Computed values

Ga2BP3 [Imm2], at 10 GPa | PBE+D4 | hole eff. mass (directional harmonic avg.): 0.250 m_e
ordered Zr$_{0.5}$Ti$_{0.5}$O$_2$ [Pmn2$_1$, No. 31], -1.6% biaxial strain parallel to (010) | GGA-PBEsol | largest Ti–ligand distance in the first coordination shell: 1.976 Å | strain component in the direction normal to (010): 1.274 %
ordered Cu$_2$Sn$_{0.5}$Si$_{0.5}$O$_4$ [C2/m, No. 12] | SevenNet-0 (machine-learned potential) | lowest Γ-point phonon frequency excluding acoustic modes (imaginary reported as negative): 67.58 cm^-1
SiC [P3m1] | MEAM (force field) | mean atomic volume: 10.4 Å³ per atom [experiment: SiC (51-layer polytype, R3m): volume 10.34 Å³/atom (diffraction)]
TaVN2 [Pmm2], -3% uniaxial strain along [100], other dimensions held | PET-OMAD-S (machine-learned potential) (remark: without LO-TO splitting) | top zone-centre optical mode: 646 cm^-1
MoReS$_2$Se$_2$ [P3m1, No. 156] | PBE+D3(BJ) | mean atomic volume: 18.0 Å³ per atom
Ga3AlP3As [Cm], -1.5% uniaxial strain along [010] | GGA-PBEsol | largest Ga–ligand distance in the first coordination shell: 2.441 Å | strain averaged over the two transverse directions: 0.349 %
ordered Si$_{0.5}$Ge$_{2.5}$N$_4$ [Pm, No. 6], +1.6% biaxial strain parallel to (001) | r²SCAN | largest Si–ligand distance in the first coordination shell: 1.800 Å | strain component in the direction normal to (001): -1.276 %
I$_2$MoN$_2$Ta [P$\bar{6}$m2, No. 187] | PBE+D3(BJ) | length of lattice vector a: 3.215 Å | lattice constant c: 11.36 Å | mass per unit volume: 9.120 g/cm^3 | average nearest-neighbor distance: 2.466 Å
ordered Ge$_{1.5}$Si$_{1.5}$N$_4$ [P$\bar{6}$, No. 174] | PBE+D3 | mean atomic volume: 11.5 Å³ per atom
titanium vanadium oxide (TiVO$_4$) [Pnc2, No. 30] | GGA-PBE | net magnetic moment μ: 0.17 Bohr magnetons per atom
KNaAl2Te4 [I422] | vdW-DF-cx | mean atomic volume: 30.4 Å³ per atom
SrCaZrTiO6 [P4/n], +2.4% uniaxial strain along [110] | rigid-ion Morse (force field) | mean atomic volume: 12.8 Å³ per atom
w-BN | PET-OMAD-S+D3(BJ) (machine-learned potential) (remark: without LO-TO splitting) | top zone-centre optical mode: 1139 cm^-1 [experiment: BN (hexagonal, AA' stacking, P63/mmc): highest zone-centre phonon 1367 cm⁻¹ (infrared spectroscopy)]
Fe-Ni compound FeNi$_3$ [Pmmm, No. 47] | LDA | net magnetic moment μ: 1.06 Bohr magnetons per atom [experiment: Fe0.25Ni0.75 (Pm-3m): saturation moment per atom 1.22 μB (single crystal, 300 K, atomically ordered, volume magnetization)]
vanadium tungsten nitride (VWN$_2$) [R$\bar{3}$m, No. 166] | GGA-PBE (remark: doubtful) | electronic density of states near the Fermi level (within about 0.2 eV): 0.807 states/eV per atom | average v$_F$: 4.335 10⁵ m/s